DFT results

orthorhombic manganese(II) selenide (space group Cmcm, #63)
functional: PET-OMat-S (machine-learned potential)
remark: not the ground state
volume per atom: 19 Å^3/atom
observed: MnSe (P63mc): volume = 24.70 Å³/atom (diffraction)

PdNi6Co3Sn2 (space group P-3m1)
functional: rMS-RPBEl
remark: doubtful: it includes the strain energy of another functional's geometry
formation energy: 0.0 eV per atom

rhombohedral CuLi3F6 (space group R3, #146)
functional: DFT-PBEsol
formation energy: -2.4 eV per atom

BaSn3S4 (space group Cmmm)
functional: AM05
lowest ω_opt(Γ) (< 0 if imaginary): -117.2 cm^-1

trigonal Al3PtNi2 (space group P3m1, #156), (10-10) plane strained biaxially by +1%, remaining dimensions unchanged
functional: rVV10
electronic density of states near the Fermi level (within about 0.2 eV): 0.545 states/eV per atom
elastic strain energy: 2.783 meV/atom
average of the two in-plane principal stresses (tension taken as positive): 3.095 GPa

trigonal Zn3STe2 (space group P3m1, #156), +1% [1-100] uniaxial strain
functional: DFT-HSE06
computed Eg (direct): 1.180 eV
hole effective mass (harmonic mean over directions): 0.332 m0
elastic strain energy: 0.482 meV/atom
tension-positive uniaxial stress: 0.674 GPa

orthorhombic BiLu5Te4 (space group Immm, #71)
functional: PET-OMAD-S (machine-learned potential)
remark: doubtful: it relaxed to a cell whose proportions differ from the given one's by over 8%; without LO-TO splitting
ω_max(Γ): 135 cm^-1

tetragonal Ni5Hf4Y (space group P4/mmm, #123)
functional: DFT-r2SCAN
crystal density: 11.11 g cm⁻³
mean nearest-neighbor separation: 2.719 Å
lattice parameter a: 3.190 Å
c-axis lattice parameter: 16.11 Å
average first-shell bond length around the Ni site: 2.869 Å

triclinic Au2N4TeSe (space group P-1, #2), P-1 atomic arrangement with 67% mixed pairs
functional: r2SCANh
remark: doubtful: it includes the strain energy of another functional's geometry
energy relative to the P1 ordering: -3.497 meV/atom

tetragonal Pt4Ti3 (space group I4/mmm, #139)
functional: DFT-PBEsol
elastic modulus C33: 320.2 GPa
elastic modulus C44: 87.94 GPa
Poisson's ratio (Voigt–Reuss–Hill average): 0.356

TaNb2WTe8 (space group P-6m2)
functional: vdW-DF-C09
computed bandgap energy: 0.0 eV

hexagonal Bi2GeN (space group P6_3/mmc, #194)
functional: DFT (LDA)
electronic density of states near the Fermi level (within about 0.2 eV): 0.409 states/eV per atom

hexagonal Ni3Cu3Mo2 (space group P-6m2, #187), [0001]–[11-20] shear strain: +2.4%
functional: mBEEF
electronic density of states near the Fermi level (within about 0.2 eV): 1.235 states/eV per atom

MnPbSb2O8 (space group Cmmm), on the lattice of MnSnSb2O8
functional: rMS-RPBEl
electronic density of states near the Fermi level (within about 0.4 eV): 0.176 states/eV per atom
spin polarisation in the vicinity of the Fermi level: 61.64 %
maximum site-projected spin moment: 4.221 μ_B

cubic silver tetracyanoborate (space group P-43m, #215)
functional: PET-OMAD-S (machine-learned potential)
formation energy: 0.3 eV per atom

monoclinic SnMo2ZrSe8 (space group P2/m, #10)
functional: GFN1-xTB (tight binding)
remark: doubtful: it relaxed to a cell whose proportions differ from the given one's by over 8%
bulk modulus B0: 44 GPa

tetragonal ZnPdY2 (space group P4/mmm, #123)
functional: DFT-HSE06
computed bandgap energy: 0.0 eV

HfTa3SiC2 (space group Cmcm)
functional: MACE-MPA-0 (machine-learned potential)
lowest ω_opt(Γ) (< 0 if imaginary): -51.65 cm^-1

orthorhombic potassium cyanide (space group Pmmn, #59)
functional: DFT-r2SCAN
volume per atom: 23 Å^3/atom

cubic In2Ca6O (space group Fm-3m, #225), (110) plane strained biaxially by +2%, remaining dimensions unchanged
functional: HSE03
electronic density of states near the Fermi level (within about 0.2 eV): 0.928 states/eV per atom
elastic strain energy: 5.802 meV/atom
average of the two in-plane principal stresses (tension taken as positive): 1.598 GPa

hexagonal VZrS2Se2 (space group P-6m2, #187)
functional: HSEsol
net magnetic moment μ: 0.2 μB per atom

tetragonal GaBN2 (space group P-4m2, #115)
functional: evGW0@r2SCAN
computed bandgap energy: 4.5 eV

orthorhombic Pd3AgNb6 (space group Amm2, #38)
functional: optB88-vdW
formation energy: -0.2 eV per atom

CaTiF6 (space group Fm-3m)
functional: r2SCAN-L
volume per atom: 17 Å^3/atom
observed: CaTiF6 (R-3m): volume = 16.99 Å³/atom (diffraction)